Relaxed structures from a DFT study of W on Si's site in ZrSiO4 (I41/amd)

They can include metastable forms and reference structures, such as a clean host or a free molecule. Learned potentials proposed many of the starting structures, and made any amorphous part.

A periodic cell (O64Si15WZr16, charge +2), relaxed in r2SCAN with forces of up to 0.12 eV/Å left:
96
Lattice="6.6226 -6.6226 5.988 6.6226 6.6226 5.988 -6.6226 -6.6226 5.988" pbc="T T T"
O -1.215 -1.643 2.66
O 1.215 -1.64 2.66
Si 0 -1.649 3.739
Zr 3.44 1.655 3.779
O 3.321 -2.877 4.171
O 3.323 -0.428 4.173
O 0 -2.86 4.817
O -0.001 -0.385 4.773
Zr 0 -4.968 5.24
Si 3.314 -1.654 5.24
O -4.585 -4.969 5.71
O -2.109 -4.967 5.661
O 2.108 -4.968 5.662
O 4.584 -4.966 5.709
O 2.103 1.656 5.695
O 4.554 1.656 5.686
O 2.091 -1.646 6.308
O 4.54 -1.647 6.308
Si -3.319 -4.968 6.741
Si 3.319 -4.968 6.741
Zr 0.001 -1.677 6.73
Zr 6.623 -1.528 6.701
Zr 6.623 4.839 6.7
Si 3.323 1.655 6.759
O 6.617 -6.298 7.083
O 0 -6.185 7.146
O 0 -3.752 7.145
O 6.626 -3.635 7.089
O 6.623 0.46 7.167
O 6.624 2.851 7.169
O -3.322 -6.183 7.819
O 3.325 -6.183 7.82
O -3.326 -3.753 7.821
O 3.325 -3.753 7.821
O 3.331 0.436 7.825
O 3.332 2.874 7.826
Zr -3.31 -8.28 8.235
Zr 3.31 -8.28 8.233
Si 0 -4.968 8.206
W 6.622 -4.969 8.234
Zr 3.31 -1.655 8.234
Si 6.623 1.655 8.261
O -1.219 -8.259 8.642
O 1.219 -8.258 8.643
O -1.219 -1.678 8.642
O 1.219 -1.678 8.642
O 5.408 -1.669 8.648
O 7.838 -1.667 8.648
O -1.195 -4.968 9.3
O 1.196 -4.968 9.3
O 5.406 1.654 9.322
O 7.839 1.654 9.323
O 5.292 -4.968 9.384
O 7.955 -4.976 9.38
Si 0 -8.267 9.709
Si 0 -1.669 9.708
Si 6.623 -1.664 9.726
Zr 3.331 1.655 9.738
Zr 9.914 1.655 9.739
Zr 3.184 -4.967 9.767
O 3.301 -9.5 10.159
O 3.302 -7.051 10.161
O 3.301 -2.884 10.16
O 9.943 -2.884 10.16
O 3.302 -0.435 10.159
O 9.946 -0.435 10.16
O 0 -9.488 10.773
O 0 -7.037 10.783
O 0 -2.899 10.783
O 6.624 -2.931 10.756
O 6.622 -0.455 10.807
O 0 -0.449 10.772
Zr 0 -11.591 11.085
Si 3.309 -8.277 11.228
Zr 0 -4.968 11.228
Si 3.31 -1.658 11.228
Si 9.936 -1.659 11.228
Zr 6.622 -4.969 11.372
O 2.069 -4.967 11.673
O 4.52 -4.967 11.685
O 2.083 -8.269 12.295
O 4.532 -8.269 12.297
O 2.084 -1.666 12.296
O 4.533 -1.668 12.296
O 8.713 -1.667 12.296
O 11.162 -1.668 12.295
Si 3.299 -4.968 12.748
Zr 6.623 -1.637 12.718
O 6.623 -6.19 13.163
O 6.624 -3.746 13.163
O 3.29 -6.187 13.814
O 3.289 -3.749 13.815
Zr 3.313 -8.278 14.222
Si 6.623 -4.968 14.222
O 5.4 -4.968 15.281
O 7.845 -4.968 15.281

A periodic cell (O64Si15WZr16, atomic moments summing to 1.8 μB), relaxed in r2SCAN with forces of up to 0.16 eV/Å left:
96
Lattice="6.6226 -6.6226 5.988 6.6226 6.6226 5.988 -6.6226 -6.6226 5.988" pbc="T T T"
O -1.214 -1.614 2.655
O 1.216 -1.613 2.657
Si 0.001 -1.642 3.732
Zr 3.365 1.65 3.797
O 3.308 -2.876 4.163
O 3.332 -0.439 4.171
O 0 -2.877 4.79
O -0.002 -0.439 4.828
Zr 0 -4.973 5.229
Si 3.314 -1.66 5.234
O -4.519 -4.972 5.639
O 4.519 -4.974 5.639
O -2.086 -4.972 5.677
O 2.086 -4.974 5.678
O 4.554 1.65 5.686
O 2.11 1.65 5.766
O 2.096 -1.66 6.304
O 4.532 -1.65 6.301
Si -3.32 -4.973 6.736
Si 3.32 -4.973 6.736
Zr 0.001 -1.678 6.713
Zr 6.623 -1.633 6.675
Zr 6.623 4.933 6.675
Si 3.348 1.65 6.781
O 6.624 -6.254 6.889
O 6.622 -3.691 6.889
O 0 -6.187 7.137
O 0.001 -3.758 7.138
O 6.623 0.433 7.168
O 6.624 2.867 7.169
O -3.348 -6.188 7.811
O 3.349 -6.187 7.813
O -3.349 -3.76 7.813
O 3.348 -3.758 7.812
O 3.362 0.424 7.838
O 3.363 2.875 7.839
Zr -3.319 -8.275 8.23
Zr 3.32 -8.276 8.228
Si 0 -4.973 8.212
Zr 3.32 -1.67 8.229
Si 6.623 1.65 8.239
W 6.623 -4.973 8.26
O -1.224 -8.23 8.618
O 1.225 -8.229 8.619
O -1.224 -1.715 8.619
O 1.225 -1.715 8.618
O 5.408 -1.71 8.645
O 7.838 -1.709 8.643
O -1.21 -4.974 9.288
O 1.211 -4.973 9.289
O 5.409 1.65 9.316
O 7.836 1.65 9.316
O 5.305 -4.969 9.554
O 7.941 -4.978 9.553
Si 0 -8.243 9.678
Si 0 -1.703 9.678
Si 6.623 -1.68 9.719
Zr 3.328 1.65 9.745
Zr 9.918 1.649 9.746
Zr 3.257 -4.973 9.785
O 3.316 -9.498 10.15
O 3.295 -7.062 10.159
O 3.292 -2.884 10.159
O 9.952 -2.884 10.159
O 3.316 -0.447 10.152
O 9.93 -0.447 10.151
O 0 -9.481 10.693
O 0.001 -0.465 10.694
O 0 -7.04 10.775
O 0.001 -2.906 10.775
O 6.625 -2.883 10.816
O 6.623 -0.446 10.778
Zr 0 -11.596 11.126
Si 3.31 -8.283 11.223
Zr 0 -4.973 11.23
Si 3.31 -1.663 11.223
Si 9.936 -1.663 11.223
Zr 6.623 -4.973 11.336
O 2.069 -4.972 11.673
O 4.513 -4.973 11.754
O 2.091 -8.273 12.288
O 4.528 -8.284 12.294
O 2.091 -1.674 12.289
O 4.528 -1.664 12.292
O 8.719 -1.662 12.293
O 11.156 -1.673 12.288
Zr 6.624 -1.645 12.701
Si 3.274 -4.973 12.769
O 6.623 -6.204 13.173
O 6.623 -3.741 13.173
O 3.259 -6.199 13.826
O 3.26 -3.748 13.827
Zr 3.303 -8.293 14.218
Si 6.623 -4.973 14.224
O 5.387 -4.973 15.265
O 7.859 -4.973 15.266

A periodic cell (O64Si15WZr16, charge -2), relaxed in r2SCAN with forces of up to 0.20 eV/Å left:
96
Lattice="6.6226 -6.6226 5.988 6.6226 6.6226 5.988 -6.6226 -6.6226 5.988" pbc="T T T"
O 1.265 -1.854 2.62
O -1.13 -1.472 2.642
Zr 2.805 1.587 3.591
O 0.937 0.295 3.673
Si 0.112 -1.371 3.763
O 3.379 -0.473 4.107
O 3.367 -2.91 4.201
O 0.131 -2.766 4.771
Zr 0.04 -4.863 5.226
Si 3.323 -1.645 5.218
O -4.479 -4.916 5.59
O -2.056 -4.934 5.641
O 2.148 -4.975 5.673
O 4.609 -4.979 5.713
O 2.075 1.665 5.657
O 4.592 1.648 5.783
O 2.09 -1.587 6.278
O 4.53 -1.631 6.312
Si -3.286 -4.966 6.696
Zr -0.062 -1.659 6.733
Zr 6.62 -1.549 6.696
Si 3.305 1.675 6.714
Zr 6.666 4.922 6.729
Si 3.363 -4.957 6.755
O 6.923 -6.272 7.042
O 0.002 -6.169 7.144
O 0 -3.748 7.137
O 6.813 -3.597 7.079
O 6.625 2.88 7.144
O 6.644 0.457 7.186
O -3.341 -6.232 7.703
O 3.367 -6.161 7.843
O -3.349 -3.762 7.776
O 3.336 -3.721 7.799
O 3.28 0.467 7.819
O 3.292 2.899 7.801
Zr -3.311 -8.305 8.219
Zr 3.376 -8.251 8.24
Si -0.05 -4.963 8.235
Zr 3.301 -1.632 8.213
Si 6.648 1.693 8.232
W 6.856 -4.921 8.341
O -1.193 -8.276 8.617
O 1.262 -8.241 8.663
O -1.231 -1.678 8.672
O 1.236 -1.683 8.659
O 5.398 -1.63 8.655
O 7.83 -1.592 8.658
O -1.259 -4.947 9.297
O 1.209 -4.948 9.275
O 5.424 1.72 9.294
O 7.866 1.674 9.306
O 5.37 -4.813 9.503
Si 0.013 -8.262 9.697
Si 0.007 -1.656 9.711
Si 6.615 -1.593 9.739
Zr 9.955 1.642 9.743
Zr 3.338 1.682 9.701
Zr 3.265 -4.946 9.783
O 3.365 -9.466 10.13
O 3.315 -2.853 10.127
O 9.841 -2.899 10.14
O 3.325 -7.042 10.187
O 3.328 -0.413 10.153
O 9.976 -0.447 10.173
O 0.016 -0.416 10.745
O -0.018 -9.485 10.754
O -0.01 -7.044 10.777
O 0.008 -2.863 10.79
O 6.623 -2.788 10.832
O 6.627 -0.351 10.783
O 6.059 -7.165 11.063
Zr 0.052 -11.584 11.174
Si 3.316 -8.277 11.241
Zr 6.567 -5.041 11.216
Zr -0.105 -4.944 11.175
Si 9.937 -1.691 11.221
Si 3.335 -1.649 11.209
O 2.025 -4.962 11.668
O 4.449 -4.939 11.704
O 2.054 -8.24 12.26
O 2.115 -1.715 12.259
O 4.546 -1.655 12.281
O 11.173 -1.694 12.284
O 8.742 -1.617 12.317
O 4.435 -8.435 12.403
Zr 6.641 -1.637 12.705
Si 3.239 -4.981 12.75
O 6.678 -6.219 13.24
O 6.622 -3.731 13.158
O 3.271 -6.209 13.815
O 3.296 -3.774 13.833
Zr 3.287 -8.317 14.242
Si 6.635 -4.947 14.214
O 5.416 -4.964 15.296
O 7.853 -4.911 15.294

A periodic cell (O64Si15WZr16, charge -2, atomic moments summing to 1.7 μB), relaxed in r2SCAN with forces of up to 0.16 eV/Å left:
96
Lattice="6.6226 -6.6226 5.988 6.6226 6.6226 5.988 -6.6226 -6.6226 5.988" pbc="T T T"
O 1.273 -1.831 2.611
O -1.109 -1.419 2.637
O 1.003 0.298 3.7
Zr 2.947 1.555 3.654
Si 0.133 -1.33 3.765
O 3.429 -0.497 4.112
O 3.356 -2.923 4.202
O 0.131 -2.738 4.765
Zr 0.036 -4.86 5.21
Si 3.326 -1.664 5.222
O -4.458 -4.874 5.58
O 2.122 -4.977 5.675
O 4.562 -5.022 5.685
O -2.046 -4.943 5.654
O 4.537 1.647 5.717
O 2.055 1.68 5.678
O 2.084 -1.577 6.271
O 4.52 -1.641 6.321
Si -3.285 -4.968 6.699
Zr -0.062 -1.66 6.733
Zr 6.614 -1.619 6.687
Si 3.297 1.682 6.723
Zr 6.681 4.973 6.728
Si 3.345 -4.96 6.75
O 7.018 -6.211 6.977
O 6.598 -3.663 6.982
O 0 -6.163 7.137
O 0 -3.743 7.133
O 6.601 2.886 7.138
O 6.612 0.45 7.174
O -3.352 -6.227 7.72
O -3.365 -3.781 7.795
O 3.319 -3.722 7.793
O 3.286 0.47 7.817
O 3.312 2.906 7.801
O 3.354 -6.153 7.853
Zr -3.303 -8.317 8.213
Zr 3.393 -8.24 8.24
Si -0.054 -4.958 8.228
Zr 3.303 -1.633 8.214
Si 6.634 1.687 8.219
W 6.882 -4.924 8.397
O -1.182 -8.264 8.602
O 1.273 -8.214 8.649
O 7.821 -1.636 8.639
O -1.233 -1.687 8.665
O 1.231 -1.676 8.653
O 5.39 -1.645 8.67
O -1.279 -4.95 9.279
O 1.192 -4.946 9.283
O 5.421 1.719 9.299
O 7.856 1.671 9.294
O 5.385 -4.781 9.524
Si 0.024 -8.241 9.684
Si 0.003 -1.66 9.712
Si 6.619 -1.619 9.737
Zr 9.947 1.627 9.748
Zr 3.334 1.687 9.709
Zr 3.267 -4.944 9.78
O 3.387 -9.456 10.116
O 3.309 -2.856 10.126
O 3.326 -7.034 10.2
O 9.874 -2.912 10.154
O 9.955 -0.465 10.16
O 3.327 -0.412 10.154
O 0.004 -9.472 10.72
O 0 -0.423 10.743
O -0.014 -7.036 10.775
O 0.007 -2.869 10.789
O 6.65 -2.809 10.842
O 6.642 -0.368 10.777
O 6.062 -7.132 11.069
Zr 0.039 -11.57 11.212
Si 3.318 -8.281 11.241
Zr -0.103 -4.947 11.19
Si 3.341 -1.65 11.205
Si 9.95 -1.694 11.224
Zr 6.55 -5.038 11.3
O 2.026 -4.962 11.665
O 4.45 -4.932 11.719
O 2.055 -8.271 12.257
O 2.127 -1.723 12.26
O 4.555 -1.659 12.273
O 11.182 -1.672 12.29
O 8.755 -1.623 12.318
O 4.438 -8.443 12.401
Zr 6.655 -1.624 12.702
Si 3.23 -4.987 12.756
O 6.659 -6.204 13.246
O 6.617 -3.731 13.171
O 3.263 -6.222 13.808
O 3.29 -3.781 13.835
Zr 3.282 -8.333 14.242
Si 6.63 -4.941 14.243
O 5.401 -4.962 15.301
O 7.859 -4.912 15.298

A periodic cell (O64Si15WZr16, charge -4), relaxed in r2SCAN with forces of up to 0.37 eV/Å left:
96
Lattice="6.6226 -6.6226 5.988 6.6226 6.6226 5.988 -6.6226 -6.6226 5.988" pbc="T T T"
O 1.27 -1.788 2.615
O -1.132 -1.456 2.674
Zr 2.932 1.514 3.661
Si 0.127 -1.286 3.774
O 0.996 0.314 3.758
O 3.435 -0.551 4.108
O 3.332 -2.958 4.209
O 0.147 -2.727 4.761
Zr 0.017 -4.833 5.219
Si 3.304 -1.696 5.222
O -4.486 -5.019 5.573
O 2.101 -4.983 5.663
O 4.54 -5.013 5.676
O -2.083 -4.886 5.686
O 2.096 1.663 5.712
O 4.615 1.635 5.788
O 4.498 -1.655 6.314
O 2.074 -1.589 6.28
Si -3.342 -5.032 6.718
Si 3.32 -4.976 6.739
Zr -0.072 -1.638 6.738
Zr 6.593 -1.589 6.665
Si 3.333 1.673 6.735
Zr 6.668 5.083 6.755
O 6.679 -3.567 6.994
O -0.006 -6.159 7.144
O 6.821 -6.153 7.083
O 0.018 -3.738 7.135
O 6.651 0.465 7.201
O 6.623 2.927 7.15
O -3.191 -6.302 7.696
O 3.293 -6.196 7.799
O -3.629 -3.818 7.77
O 3.317 -3.727 7.763
O 3.3 0.46 7.835
O 3.331 2.9 7.816
Zr -3.305 -8.329 8.209
Zr 3.39 -8.251 8.249
Si -0.022 -4.952 8.242
Zr 3.291 -1.645 8.218
Si 6.639 1.725 8.217
W 7.265 -4.678 8.479
O -1.183 -8.275 8.594
O 1.268 -8.213 8.646
O 5.364 -1.579 8.65
O -1.246 -1.69 8.671
O 1.229 -1.67 8.675
O 7.801 -1.692 8.673
O 5.375 -5.016 9.316
O -1.257 -4.897 9.281
O 1.226 -4.941 9.28
O 5.423 1.741 9.306
O 7.857 1.686 9.298
Si 0.019 -8.234 9.677
Zr 3.428 -4.968 9.731
Si -0.008 -1.64 9.722
Si 6.571 -1.584 9.731
Zr 9.954 1.617 9.733
Zr 3.316 1.669 9.715
O 3.328 -9.486 10.143
O 3.322 -2.856 10.107
O 9.931 -2.901 10.138
O 3.334 -7.071 10.192
O 9.933 -0.463 10.164
O 3.349 -0.421 10.161
O -0.014 -9.462 10.71
O -0.016 -0.394 10.743
O -0.031 -7.021 10.759
O 0.001 -2.838 10.802
O 6.564 -2.791 10.805
O 6.622 -0.345 10.775
O 6.018 -7.143 11.084
Zr 6.582 -5.014 11.117
Si 3.307 -8.296 11.249
Zr -0.043 -4.908 11.191
Si 3.34 -1.667 11.2
Si 9.949 -1.703 11.223
Zr 0.019 -11.559 11.284
O 2.038 -4.98 11.676
O 4.474 -4.914 11.69
O 2.053 -8.223 12.269
O 2.123 -1.695 12.253
O 4.555 -1.709 12.264
O 8.732 -1.669 12.291
O 11.166 -1.658 12.301
O 4.418 -8.518 12.416
Si 3.258 -5 12.73
Zr 6.641 -1.642 12.7
O 6.635 -3.716 13.169
O 6.673 -6.233 13.284
O 3.297 -6.237 13.796
O 3.3 -3.796 13.821
Zr 3.262 -8.349 14.248
Si 6.637 -4.937 14.226
O 5.4 -4.947 15.292
O 7.858 -4.894 15.3

A periodic cell (O64Si15WZr16, charge -3, atomic moments summing to 0.9 μB), relaxed in r2SCAN with forces of up to 0.31 eV/Å left:
96
Lattice="6.6226 -6.6226 5.988 6.6226 6.6226 5.988 -6.6226 -6.6226 5.988" pbc="T T T"
O 1.26 -1.837 2.612
O -1.126 -1.442 2.64
Zr 2.748 1.572 3.599
O 0.934 0.247 3.747
Si 0.11 -1.337 3.775
O 3.384 -0.486 4.102
O 3.356 -2.918 4.211
O 0.135 -2.75 4.767
Zr 0.038 -4.857 5.218
Si 3.311 -1.646 5.219
O -4.458 -4.877 5.58
O 2.13 -4.977 5.682
O 4.568 -5.017 5.682
O -2.046 -4.931 5.65
O 2.075 1.665 5.687
O 4.609 1.649 5.812
O 2.077 -1.58 6.278
O 4.512 -1.617 6.313
Si -3.284 -4.971 6.702
Zr -0.076 -1.656 6.735
Zr 6.608 -1.61 6.684
Si 3.311 1.677 6.725
Zr 6.678 4.973 6.734
Si 3.355 -4.959 6.754
O 7.008 -6.228 6.977
O 6.611 -3.646 6.975
O 0.008 -6.163 7.138
O 0.01 -3.745 7.135
O 6.646 0.441 7.194
O 6.633 2.89 7.15
O -3.327 -6.249 7.688
O 3.371 -6.158 7.847
O -3.366 -3.774 7.786
O 3.339 -3.716 7.787
O 3.28 0.468 7.831
O 3.297 2.905 7.809
Zr -3.317 -8.304 8.221
Zr 3.386 -8.243 8.243
Si -0.028 -4.96 8.236
Zr 3.297 -1.632 8.213
Si 6.646 1.69 8.222
W 6.892 -4.907 8.389
O -1.19 -8.262 8.608
O 7.814 -1.633 8.646
O 1.269 -8.214 8.653
O -1.238 -1.693 8.672
O 1.232 -1.685 8.663
O 5.383 -1.636 8.667
O -1.228 -4.944 9.303
O 1.237 -4.947 9.267
O 5.424 1.723 9.293
O 7.861 1.672 9.308
O 5.368 -4.799 9.532
Si 0.019 -8.242 9.684
Si 0 -1.662 9.714
Si 6.609 -1.608 9.739
Zr 9.954 1.635 9.749
Zr 3.334 1.688 9.71
Zr 3.295 -4.945 9.794
O 3.381 -9.458 10.122
O 9.844 -2.901 10.149
O 3.311 -2.85 10.124
O 3.316 -7.041 10.203
O 9.957 -0.456 10.168
O 3.326 -0.41 10.163
O -0.003 -9.476 10.714
O -0.007 -0.419 10.736
O -0.009 -7.041 10.778
O 0.012 -2.862 10.797
O 6.633 -0.354 10.774
O 6.623 -2.784 10.852
O 5.992 -7.171 11.086
Zr 0.043 -11.573 11.212
Si 3.314 -8.283 11.247
Zr 6.563 -5.052 11.238
Zr -0.1 -4.945 11.185
Si 3.338 -1.652 11.209
Si 9.939 -1.693 11.224
O 2.026 -4.962 11.672
O 4.445 -4.926 11.729
O 2.047 -8.265 12.259
O 2.122 -1.731 12.259
O 4.551 -1.662 12.277
O 11.174 -1.684 12.287
O 8.747 -1.615 12.321
O 4.42 -8.466 12.418
Zr 6.643 -1.634 12.705
Si 3.23 -4.984 12.762
O 6.628 -3.727 13.177
O 6.679 -6.224 13.259
O 3.261 -6.221 13.815
O 3.286 -3.778 13.845
Zr 3.273 -8.338 14.248
Si 6.636 -4.947 14.231
O 5.405 -4.964 15.294
O 7.858 -4.913 15.302

A periodic cell (O64Si15WZr16, charge -1, atomic moments summing to 2.6 μB), relaxed in r2SCAN:
96
Lattice="6.6226 -6.6226 5.988 6.6226 6.6226 5.988 -6.6226 -6.6226 5.988" pbc="T T T"
O -1.212 -1.602 2.651
O 1.218 -1.607 2.656
Si 0.001 -1.632 3.729
Zr 3.307 1.65 3.809
O 3.308 -2.874 4.164
O 3.327 -0.44 4.173
O -0.002 -2.883 4.777
O -0.006 -0.468 4.861
Zr 0.001 -4.972 5.236
Si 3.314 -1.66 5.234
O -4.504 -4.967 5.609
O 4.505 -4.979 5.611
O -2.089 -4.971 5.692
O 2.089 -4.976 5.692
O 4.559 1.649 5.684
O 2.12 1.655 5.818
O 2.1 -1.666 6.305
O 4.532 -1.647 6.297
Si -3.34 -4.973 6.741
Si 3.34 -4.973 6.742
Zr 0 -1.682 6.71
Zr 6.623 -1.665 6.662
Zr 6.623 4.964 6.661
O 6.64 -6.248 6.802
O 6.608 -3.699 6.804
Si 3.373 1.651 6.798
O -0.002 -6.183 7.135
O 0.003 -3.762 7.135
O 6.624 0.429 7.172
O 6.622 2.871 7.173
O -3.366 -6.191 7.813
O 3.371 -6.186 7.819
O -3.371 -3.76 7.819
O 3.365 -3.756 7.813
O 3.391 0.42 7.849
O 3.397 2.88 7.85
Zr -3.322 -8.273 8.231
Zr 3.325 -8.271 8.228
Si 0 -4.973 8.22
W 6.622 -4.975 8.23
Zr 3.323 -1.673 8.229
Si 6.623 1.649 8.237
O -1.229 -8.205 8.608
O 1.232 -8.199 8.608
O -1.23 -1.746 8.608
O 1.229 -1.741 8.608
O 5.405 -1.716 8.645
O 7.836 -1.721 8.639
O -1.221 -4.972 9.286
O 1.22 -4.974 9.286
O 5.413 1.647 9.323
O 7.833 1.652 9.323
Si 0.001 -8.223 9.66
O 5.347 -4.955 9.656
O 7.898 -4.988 9.654
Si -0.001 -1.723 9.66
Si 6.623 -1.69 9.717
Zr 3.331 1.651 9.748
Zr 3.315 -4.973 9.796
Zr 9.915 1.648 9.75
O 3.32 -9.493 10.148
O 9.927 -0.453 10.149
O 3.302 -7.062 10.163
O 3.296 -2.882 10.161
O 9.946 -2.884 10.163
O 3.316 -0.449 10.153
O 0.005 -9.476 10.64
O -0.004 -0.47 10.639
O -0.002 -7.038 10.774
O 0.002 -2.909 10.773
O 6.629 -2.854 10.849
O 6.625 -0.439 10.766
Zr 0 -11.596 11.107
Si 3.31 -8.282 11.223
Zr 0 -4.974 11.224
Si 3.31 -1.663 11.223
Si 9.936 -1.663 11.223
Zr 6.624 -4.972 11.337
O 2.064 -4.971 11.672
O 4.503 -4.978 11.807
O 2.089 -8.273 12.283
O 4.521 -8.292 12.298
O 2.091 -1.678 12.286
O 4.524 -1.658 12.294
O 8.726 -1.654 12.297
O 11.157 -1.673 12.283
Zr 6.626 -1.641 12.698
Si 3.25 -4.975 12.786
O 6.623 -6.217 13.186
O 6.623 -3.728 13.186
O 3.226 -6.204 13.838
O 3.232 -3.745 13.839
Zr 3.298 -8.299 14.218
Si 6.623 -4.973 14.217
O 5.378 -4.973 15.247
O 7.868 -4.973 15.247

A periodic cell (O64Si15WZr16, charge +1, atomic moments summing to 0.9 μB), relaxed in r2SCAN:
96
Lattice="6.6226 -6.6226 5.988 6.6226 6.6226 5.988 -6.6226 -6.6226 5.988" pbc="T T T"
O -1.202 -1.615 2.643
O 1.225 -1.645 2.676
Si -0.002 -1.65 3.739
Zr 3.391 1.643 3.784
O 3.325 -2.888 4.178
O 3.34 -0.442 4.166
O -0.007 -2.875 4.804
O -0.055 -0.427 4.816
Zr 0 -4.971 5.238
Si 3.313 -1.659 5.237
O -2.096 -4.963 5.671
O 2.096 -4.98 5.672
O 4.545 -5.025 5.661
O -4.545 -4.918 5.661
O 4.552 1.65 5.683
O 2.107 1.661 5.721
O 2.084 -1.646 6.298
O 4.529 -1.633 6.31
Si -3.321 -4.969 6.737
Si 3.321 -4.974 6.737
Zr -0.008 -1.677 6.723
Zr 6.615 -1.58 6.692
Zr 6.631 4.883 6.693
Si 3.334 1.655 6.767
O 6.814 -6.27 6.989
O 6.431 -3.671 6.99
O 0.001 -6.187 7.146
O -0.001 -3.755 7.146
O 6.621 0.445 7.167
O 6.625 2.858 7.168
O -3.325 -6.196 7.8
O 3.358 -6.175 7.833
O -3.358 -3.769 7.834
O 3.325 -3.747 7.8
O 3.336 0.435 7.832
O 3.351 2.88 7.827
Zr -3.308 -8.285 8.233
Zr 3.32 -8.274 8.232
Si 0 -4.971 8.213
W 6.623 -4.971 8.233
Zr 3.309 -1.657 8.232
Si 6.623 1.651 8.251
O -1.215 -8.258 8.631
O 1.229 -8.243 8.637
O -1.228 -1.699 8.638
O 1.216 -1.686 8.632
O 7.826 -1.705 8.63
O 5.398 -1.674 8.664
O -1.206 -4.973 9.296
O 1.207 -4.97 9.296
O 7.839 1.649 9.318
O 5.407 1.652 9.318
O 7.922 -5.167 9.474
O 5.323 -4.779 9.476
Si 0.004 -8.26 9.697
Si -0.003 -1.682 9.697
Si 6.625 -1.67 9.727
Zr 9.917 1.643 9.742
Zr 3.328 1.66 9.741
Zr 3.231 -4.964 9.771
O 3.322 -9.488 10.144
O 9.925 -0.454 10.144
O 3.314 -7.049 10.167
O 3.284 -2.878 10.153
O 9.932 -2.894 10.166
O 3.298 -0.432 10.166
O 0.009 -9.488 10.742
O -0.008 -0.455 10.742
O -0.002 -7.043 10.782
O 0.003 -2.9 10.782
O 6.678 -2.894 10.803
O 6.631 -0.446 10.793
Zr 0 -11.594 11.108
Si 3.309 -8.28 11.226
Zr 0 -4.971 11.226
Si 3.311 -1.661 11.226
Si 9.938 -1.664 11.226
Zr 6.623 -4.972 11.344
O 2.071 -4.969 11.67
O 4.517 -4.98 11.711
O 2.078 -8.285 12.285
O 4.518 -8.293 12.308
O 2.094 -1.688 12.299
O 4.539 -1.675 12.286
O 11.169 -1.659 12.286
O 8.729 -1.65 12.308
Zr 6.632 -1.643 12.711
Si 3.289 -4.976 12.755
O 6.621 -6.197 13.165
O 6.626 -3.746 13.165
O 3.271 -6.201 13.815
O 3.285 -3.757 13.821
Zr 3.303 -8.292 14.221
Si 6.623 -4.971 14.22
O 5.397 -4.974 15.275
O 7.849 -4.969 15.276

A periodic cell (O64Si15WZr16, charge -3, atomic moments summing to 0.8 μB), relaxed in r2SCAN with forces of up to 0.46 eV/Å left:
96
Lattice="6.6226 -6.6226 5.988 6.6226 6.6226 5.988 -6.6226 -6.6226 5.988" pbc="T T T"
O -1.217 -1.636 2.646
O 1.218 -1.674 2.688
Si -0.016 -1.643 3.735
Zr 3.25 1.639 3.774
O 3.29 -2.871 4.172
O 3.346 -0.45 4.186
O -0.043 -2.862 4.801
O -0.073 -0.449 4.829
Zr 0.088 -4.959 5.223
Si 3.284 -1.67 5.252
O 1.998 -5.019 5.505
O 4.46 -5.039 5.5
O -2.125 -4.974 5.653
O -4.561 -4.9 5.694
O 4.503 1.683 5.663
O 2.084 1.667 5.763
O 4.482 -1.682 6.339
O 2.052 -1.624 6.302
Si -3.314 -4.968 6.745
Zr -0.049 -1.674 6.72
Zr 6.618 4.929 6.686
Zr 6.59 -1.718 6.758
Si 3.323 1.684 6.782
O 6.799 -6.303 7.001
Si 4.301 -4.826 7.102
O 6.485 0.427 7.096
O 6.553 2.861 7.124
O -0.011 -6.213 7.206
O -0.007 -3.754 7.166
O -3.34 -6.216 7.791
O -3.189 -3.778 7.841
O 3.328 -3.704 7.835
O 7.553 -3.188 7.778
O 3.332 0.448 7.833
O 3.337 2.919 7.83
O 3.54 -6.125 7.861
W 6.541 -4.711 7.962
Zr 3.316 -8.195 8.228
Si 0.004 -4.974 8.235
Zr 3.288 -1.658 8.249
Si 6.534 1.631 8.181
Zr -3.322 -8.297 8.258
O -1.271 -1.724 8.622
O 1.19 -1.699 8.628
O -1.219 -8.334 8.666
O 1.223 -8.291 8.671
O 5.394 -1.676 8.693
O 7.855 -1.117 8.806
O 7.773 1.682 9.193
O -1.212 -4.995 9.314
O 1.227 -4.976 9.302
O 5.345 1.652 9.277
O 7.885 -5.172 9.479
O 5.372 -4.823 9.504
Si -0.001 -8.321 9.743
Si -0.047 -1.737 9.673
Si 6.63 -1.558 9.748
Zr 3.286 -4.944 9.796
Zr 9.805 1.626 9.799
Zr 3.306 1.689 9.765
O 10.028 -0.467 10.136
O 3.289 -9.46 10.159
O 3.309 -7.037 10.162
O 3.268 -2.855 10.179
O 9.814 -2.876 10.175
O 3.267 -0.422 10.18
O -0.029 -0.521 10.72
O 0.007 -9.518 10.841
O -0.014 -7.071 10.762
O -0.011 -2.937 10.761
O 6.74 -2.817 10.78
O 6.444 -0.419 10.884
Zr -0.053 -11.691 11.129
Si 3.291 -8.249 11.236
Zr -0.038 -5.02 11.208
Zr 6.644 -4.962 11.217
Si 3.296 -1.643 11.246
Si 9.917 -1.64 11.228
O 2.055 -4.983 11.687
O 4.501 -4.951 11.722
O 4.502 -8.283 12.299
O 2.076 -8.167 12.289
O 2.077 -1.687 12.303
O 4.512 -1.686 12.317
O 11.145 -1.684 12.283
O 8.716 -1.561 12.319
Zr 6.611 -1.639 12.724
Si 3.276 -4.974 12.773
O 6.607 -6.203 13.147
O 6.63 -3.734 13.126
O 3.3 -6.203 13.815
O 3.24 -3.733 13.808
Zr 3.187 -8.299 14.234
Si 6.602 -4.961 14.19
O 7.848 -4.958 15.24
O 5.372 -4.937 15.227
